compound, space group, theory, remark, formation energy [eV per atom], experiment
Sr4Ti3O10, I4/mmm, DFT (r2SCAN), -, -3.42, -
tetragonal intermetallic Pt2CoCu9, "P4/mmm, #123", optB86b-vdW, doubtful: it includes the strain energy of another functional's geometry, -0.02, -
spinel Co3S4, -, MACE-MPA-0 (machine-learned potential), -, -0.44, "formation enthalpy = -358.99 kJ/mol, or -0.53152 eV/atom (298 K)"
cubic NaMgF3, -, DFT-PBEsol, -, -3.19, "NaMgF3 (Pnma): formation enthalpy = -1702 kJ/mol (powder, 298 K, precipitation calorimetry)"
orthorhombic Ag3SBr, "Fmm2, #42", DFT-PBEsol, -, -0.16, -
BiSbSe3, Cm, PBE+D3(BJ), -, -0.34, -
rhombohedral KYF2I2, "R3m, #160", PBE+D3(BJ), -, -2.53, -
W4S2Se3Te3, P3m1, DFT (LDA), doubtful: it includes the strain energy of another functional's geometry, -0.46, -
tetragonal Sc2AlN3 (scandium aluminum nitride), "P4/mmm, #123", AM05, doubtful: it includes the strain energy of another functional's geometry, -1.87, -
monoclinic ordered Sc0.5In0.5N, "C2/m, #12", RPBE, doubtful: it includes the strain energy of another functional's geometry, -0.57, -
monoclinic ZrTi2NbN4 (zirconium titanium niobium nitride), "P2/m, #10", rev-vdW-DF2, -, -1.77, -
monoclinic In8Te2Se3S3, "Cm, #8", r²SCAN+D3(BJ), -, -0.62, -